| compound | symmetry | case | functional | remark | volume [Å³ per atom] | experiment |
|---|---|---|---|---|---|---|
| Sr2CdAgIn2 intermetallic | Cm | - | r²SCAN | - | 28.4 | - |
| scandium aluminum nitride (ScAlN2) | Pmc21 | - | rev-vdW-DF2 | doubtful: it relaxed to a cell whose proportions differ from the given one's by over 8% | 12.2 | - |
| CdAl2SeTe3 | P1 | - | SG4 | - | 29.9 | - |
| AgInS2 | P-4m2 | - | r²SCAN | - | 24.5 | AgInS2 (R-3m): volume 19.76 Å³/atom (diffraction) |
| LaNiSiN | P4/nmm | - | SevenNet-l3i5 (machine-learned potential) | - | 15.5 | - |
| potassium sodium bismuth oxide (KNa2BiO4) | I-42m | - | GGA-PBEsol | - | 17.0 | - |
| nickel bismuth antimonide (Ni6BiSb) | Cmmm | - | GGA-PBEsol | - | 12.9 | - |
| gallium tin selenide (GaSnSe3) | P-31m | +1.5% biaxial strain in the (0001) plane | r2SCAN+rVV10 | - | 26.4 | - |